Computed values

## RuVO3 [R3c]
SevenNet-0 (machine-learned potential) results
remark: not the ground state; doubtful: it relaxed to a cell whose proportions differ from the given one's by over 8%
volume: 10.7 Å³ per atom

## MoSeTe, sheet
PET-OMat-S (machine-learned potential) results
lowest optical phonon at the zone centre (negative if imaginary): 132.8 cm⁻¹

## Mg6BSi2 [P-62m, hexagonal], constrained to the Ti6BSi2 lattice
PBE results
density of states at the Fermi level: 0.261 states/eV per atom

## Ca2STe [P-6m2]
optB88-vdW results
volume: 34.2 Å³ per atom

## GaFe2N [P21, monoclinic], (010) in-plane biaxial strain of +3%, no out-of-plane cell relaxation
PBEsol results
mean distance to the nearest neighbour: 1.959 Å
shortest distance from Ga to its first shell of neighbours: 2.244 Å
longest distance from Ga to its first shell of neighbours: 2.244 Å

## Sn4S5Se3 [Cm, monoclinic], +0.8% axial strain in the [100] direction
MACE-MPA-0 (machine-learned potential) results
volume: 25.4 Å³ per atom

## AlCu [P-1]
LAK results
theoretical band gap: 0.00 eV
measured: AlCu (body-centered orthorhombic): band gap 0 eV (metallic, no gap)

## MnVAsP [P3m1], at 1.5 GPa
optB86b-vdW results
density of states within about 0.2 eV of the Fermi level: 0.721 states/eV per atom
mean Fermi velocity: 2.246 10⁵ m/s
spin polarisation near the Fermi level: 0.49 %
largest spin moment on one atom: 1.763 μB

## Al4Zr8CN3 [P-3m1, trigonal]
PET-OMat-S (machine-learned potential) results
shear modulus (Hill average): 82.40 GPa
Young's modulus (Hill average): 202.7 GPa
elastic constant C11: 231.9 GPa
elastic constant C12: 75.37 GPa
elastic constant C13: 72.61 GPa
elastic constant C33: 219.9 GPa

## AlScYN3 [Cm, monoclinic], +3% axial strain in the [010] direction
PBEsol results
hole mass (harmonic mean over directions): 0.421 m_e
energy relative to the unstrained cell: 8.614 meV/atom
uniaxial stress, positive in tension: 8.016 GPa

## ZrSi2O6 [C222, orthorhombic]
LDA results
volume: 16.9 Å³ per atom

## Hg2AsI [P3m1, trigonal]
PBEsol results
volume: 28.9 Å³ per atom

## ZnPbS2 [P-6m2, hexagonal]
r2SCAN+rVV10 results
remark: doubtful
hole mass (harmonic mean over directions): 1.327 m_e

## W2Ta2C3N [Fmm2, orthorhombic], under biaxial strain of -3% in the (001) plane
PBE results
density of states within about 0.2 eV of the Fermi level: 0.355 states/eV per atom
energy relative to the unstrained cell: 50.70 meV/atom
mean in-plane stress, positive in tension: -25.84 GPa

## TiTaAl6 [Cmmm], -2% biaxial strain in the (001) plane
EAM (force field) results
remark: doubtful: it relaxed to a cell whose proportions differ from the given one's by over 8%
energy relative to the unstrained cell: 6.603 meV/atom
mean in-plane stress, positive in tension: -3.251 GPa

## Re3W [P4/mmm, tetragonal]
PBEsol results
density of states within about 0.2 eV of the Fermi level: 0.911 states/eV per atom
shear modulus (Hill average): 127.9 GPa
Young's modulus (Hill average): 344.0 GPa
elastic constant C11: 566.5 GPa
elastic constant C12: 217.5 GPa
elastic constant C13: 319.7 GPa

## TiAl4C4 [P-3m1, trigonal], [1-100] axis strained by +3%, remaining dimensions unchanged
PET-OMat-S (machine-learned potential) results
energy relative to the unstrained cell: 10.33 meV/atom
uniaxial stress, positive in tension: 9.459 GPa

## AlVO3 [Pm-3m]
r2SCAN+rVV10 results
net moment: 0.40 μB per atom

## MoWNb2S8 [Pmm2, orthorhombic], under biaxial strain of +2% in the (010) plane
r2SCAN+rVV10 results
volume: 19.1 Å³ per atom

## AlMo [Cmmm, orthorhombic]
r2SCAN results
theoretical band gap: 0.00 eV

## CaIrO3-type CoNaF3
PBE results
energy of formation: -2.12 eV per atom

## Ba2PdO3 [Immm]
LDA results
volume: 16.6 Å³ per atom
measured: volume 17.39 Å³/atom (diffraction)

## HgAg2 [P-6m2, hexagonal]
PBE+D3(BJ) results
energy of formation: 0.06 eV per atom

## Pb2Pt3TeS [R3m, rhombohedral]
PET-OMAD-S (machine-learned potential) results
remark: doubtful: it relaxed to a cell whose proportions differ from the given one's by over 8%
volume: 21.9 Å³ per atom